VAu2 in Immm
functional: PET-OMat-S (machine-learned potential)
remark: not the ground state; doubtful: it relaxed to a cell whose proportions differ from the given one's by over 8%; without LO-TO splitting
highest-frequency Γ mode without LO–TO splitting: 189 1/cm

Co4 Ir3 Ru1 in Pmmm
functional: DFT-LDA
total magnetic moment per atom: 0.39 μ_B/atom

Mn3 Nb5 in P4/mmm
functional: SCAN+rVV10
reflectance at 589 nm: 63.97 %
n(589 nm): 4.506
extinction coefficient k at 589 nm: 4.439
n(193 nm): 1.025
extinction coefficient k at 193 nm: 3.003

La2 O7 Zr2 in C2/m, -3% isotropic strain within the (001) plane
functional: DFT (PBEsol)
cell volume per atom: 17.5 Å³ per atom
measured: unstrained La2 O7 Zr2 (Fd-3m): volume = 14.26 Å³/atom (diffraction)